H₆N₂P₄S₄ [No. 1]
functional: r2SCAN+rVV10
volume: 16.3 Å³ per atom

BiIMg₂ [No. 164]
functional: r2SCAN+rVV10
volume: 30.8 Å³ per atom

LiCa3N [Pm-3m]
functional: r2SCAN+rVV10
volume: 24.6 Å³ per atom

CrLiO₃V [No. 44]
functional: r2SCAN meta-GGA
volume: 9.0 Å³ per atom

LuRh₂ Laves phase
functional: r2SCAN meta-GGA
volume: 17.0 Å³ per atom
measured: volume = 16.58 Å³/atom (diffraction)

CaMgMo₂N₄ [No. 164]
functional: r2SCAN meta-GGA
volume: 10.4 Å³ per atom

Fe₂O₄Sr [No. 166]
functional: r2SCAN+U
volume: 13.3 Å³ per atom
measured: Fe2O4Sr (P21/c): volume = 14.32 Å³/atom (diffraction)

Ca3Al [P63/mmc]
functional: r2SCAN meta-GGA
volume: 31.8 Å³ per atom

As₂S₅Si [No. 5]
functional: r2SCAN+rVV10
volume: 28.6 Å³ per atom

KMn₂P₂Rb [No. 99]
functional: r2SCAN meta-GGA
volume: 23.9 Å³ per atom

LiMgPt2 [I4/mmm]
functional: r2SCAN meta-GGA
volume: 14.5 Å³ per atom

As₂I₄ (arsenic diiodide) [No. 2]
functional: r2SCAN+D4
volume: 39.4 Å³ per atom

BaNa₂Se₂ [No. 164]
functional: r2SCAN+rVV10
volume: 29.8 Å³ per atom

Ag₂Sn₂Te₃ [No. 164]
functional: r2SCAN+rVV10
volume: 28.9 Å³ per atom

Ge2SeS3 [Pc]
functional: r2SCAN meta-GGA
volume: 25.0 Å³ per atom

B₄MoV₂ [No. 71]
functional: r2SCAN meta-GGA
volume: 8.8 Å³ per atom

AlCrTiV [No. 216]
functional: r2SCAN+rVV10
volume: 14.8 Å³ per atom

cubic sodium monosulfide
functional: DFT (PBE)
volume: 23.6 Å³ per atom
measured: volume = 23.39 Å³/atom (diffraction)

AlCs₂F₆K [No. 166]
functional: r2SCAN meta-GGA
volume: 18.6 Å³ per atom

PrSbTe [No. 129]
functional: r2SCAN+rVV10
volume: 30.3 Å³ per atom

BiLuS₂Se [No. 160]
functional: optB86b-vdW
volume: 25.5 Å³ per atom

CrI₄Rb₂ [No. 64]
functional: r2SCAN+rVV10
volume: 41.3 Å³ per atom

RbFe(SO4)2 [P-3]
functional: r2SCAN+U
volume: 14.2 Å³ per atom

Mn₂Mo₃O₈ [No. 156]
functional: r2SCAN meta-GGA
volume: 11.5 Å³ per atom
measured: Mn2Mo3O8 (P63mc): volume = 11.50 Å³/atom (diffraction)

Ta4Zn11 [I4/mmm], no spin
functional: r2SCAN meta-GGA
volume: 15.5 Å³ per atom

Al₃CuNi [No. 156]
functional: DFT (PBEsol)
volume: 13.9 Å³ per atom

Al₂Pt₅Si [No. 55]
functional: DFT (PBE)
volume: 14.8 Å³ per atom

O₇Se₂Sr₂ [No. 4]
functional: r2SCAN meta-GGA
volume: 15.3 Å³ per atom

FeSn₂Zr₆ [No. 189], NM calculation
functional: r2SCAN meta-GGA
volume: 21.4 Å³ per atom

HoNa₂O₄Sc [No. 10]
functional: optB86b-vdW
volume: 12.7 Å³ per atom

Cl₂Cs₂O₄Ru [No. 160]
functional: r2SCAN meta-GGA
volume: 30.1 Å³ per atom

ClRhTe [No. 186]
functional: r2SCAN+rVV10
volume: 23.2 Å³ per atom